Simulation summary

Calculations on Sc8Te [P-62m] with WC yield a mean density of states in a window of roughly ±0.4 eV centred on EF of 1.223 states/eV per atom.

With DFT (PBE), we obtain for Cl substituting for S (next to 4 Mo) in Mo6SbS8 [R-3] (12.5% Cl) (remark: doubtful: the average over energy may be far from the value at the Fermi level itself, and can even change the other way) a mean density of states in a window of roughly ±0.4 eV centred on EF of 0.214 states/eV per atom.

With DFT (PBE), we obtain for the neutral point defect H(i) in Ag2CuAl3 [P3m1, trigonal] (24-atom simulation cell) a mean density of states in a window of roughly ±0.4 eV centred on EF of 0.292 states/eV per atom.

With vdW-DF-C09, we obtain for the neutral point defect V(Ti) (site 1 of 2) in TiWN2 [Cm, monoclinic] (24-atom simulation cell) (remark: doubtful) a mean density of states in a window of roughly ±0.4 eV centred on EF of 0.246 states/eV per atom.

Calculations on Ru2CoAl3 [Cmmm, orthorhombic] with DFT-LDA (remark: doubtful) yield a mean density of states in a window of roughly ±0.4 eV centred on EF of 0.658 states/eV per atom.

Calculations on a neutral Nb-on-Y antisite in YNbC2 [R-3m] (28-atom cell) with DFT (PBEsol) yield a mean density of states in a window of roughly ±0.4 eV centred on EF of 0.242 states/eV per atom.

Calculations on AlRu [R-3m] with DFT (PBE) yield a mean density of states in a window of roughly ±0.4 eV centred on EF of 0.724 states/eV per atom.

Calculations on HfC [I4/mmm] (under +0.5% of biaxial strain in the (001) plane) with SCAN yield a mean density of states in a window of roughly ±0.4 eV centred on EF of 0.130 states/eV per atom.

With DFT (PBE), we obtain for a neutral Pt vacancy in PtFe [C2/m] (32-atom cell) a mean density of states in a window of roughly ±0.4 eV centred on EF of 0.978 states/eV per atom, a degree of spin polarisation around EF of -55.47 %, a net spin magnetisation per cell of 50.72 μB and a maximum atom-resolved spin moment of 2.979 μB.

Calculations on Si substituting for C in Ti2CGe MAX phase [P63/mmc] (12.5% Si) with r2SCAN meta-GGA yield a mean density of states in a window of roughly ±0.4 eV centred on EF of 0.415 states/eV per atom.

With r2SCAN+rVV10, we obtain for NbW2MoSe8 [Pmm2, orthorhombic] a mean density of states in a window of roughly ±0.4 eV centred on EF of 0.246 states/eV per atom.

Calculations on Hf3As2S3 [P-62m] with DFT (PBE) (remark: doubtful: the average over energy may be far from the value at the Fermi level itself, and can even change the other way) yield a mean density of states in a window of roughly ±0.4 eV centred on EF of 0.175 states/eV per atom.

Calculations on the point defect W(Ta) in TiNb2TaC4 [P2/m, monoclinic] (1 out of 4) with AM05 yield a mean density of states in a window of roughly ±0.4 eV centred on EF of 0.347 states/eV per atom.

Calculations on ZrWN2 [P-6m2, hexagonal] with DFT (PBEsol) yield a mean density of states in a window of roughly ±0.4 eV centred on EF of 0.393 states/eV per atom.

Calculations on Cr2AlB2 MAB phase with DFT (PBE) yield a mean density of states in a window of roughly ±0.4 eV centred on EF of 0.502 states/eV per atom.

Calculations on the neutral point defect Ge(C) (site 2 of 2) in GeSi9C2 [Pm, monoclinic] (24-atom simulation cell) with DFT (PBE) yield a mean density of states in a window of roughly ±0.4 eV centred on EF of 0.083 states/eV per atom.

Calculations on TaNbN2 [Pmm2, orthorhombic] (-1% in-plane biaxial strain, (010)-oriented (hexagonal parent {11-20})) with DFT (PBEsol) yield a mean density of states in a window of roughly ±0.4 eV centred on EF of 0.097 states/eV per atom.

Calculations on Heusler TiAlCo2 [Fm-3m, cubic] with RPBE (remark: doubtful) yield a mean density of states in a window of roughly ±0.4 eV centred on EF of 0.498 states/eV per atom, a degree of spin polarisation around EF of 60.27 % and a maximum atom-resolved spin moment of 0.645 μB. As measured, it has an ordered moment of 0.35 μB (for Co).

With MS2, we obtain for TiNbO4 [Pmma] a mean density of states in a window of roughly ±0.4 eV centred on EF of 0.580 states/eV per atom.

With DFT (PBEsol), we obtain for the neutral point defect B(i) in ThRhAl [P31m, trigonal] (27-atom simulation cell) a mean density of states in a window of roughly ±0.4 eV centred on EF of 0.623 states/eV per atom.

Calculations on the neutral point defect V(C) in GeSi2C2Sn [I-4m2, tetragonal] (30-atom simulation cell) with r2SCAN meta-GGA yield a mean density of states in a window of roughly ±0.4 eV centred on EF of 0.178 states/eV per atom.

Calculations on the neutral point defect V(C) (site 2 of 3) in Si2GeC [P1, triclinic] (36-atom simulation cell) with PBE+D3(BJ) yield a mean density of states in a window of roughly ±0.4 eV centred on EF of 0.141 states/eV per atom.

With DFT (PBEsol), we obtain for VNbAs2Cl2 [P2/m, monoclinic] a mean density of states in a window of roughly ±0.4 eV centred on EF of 0.438 states/eV per atom and a maximum atom-resolved spin moment of 1.387 μB.

Calculations on the neutral point defect V(Zr) in HfZrMo4 [F-43m, cubic] (24-atom simulation cell) with LAK yield a mean density of states in a window of roughly ±0.4 eV centred on EF of 0.706 states/eV per atom.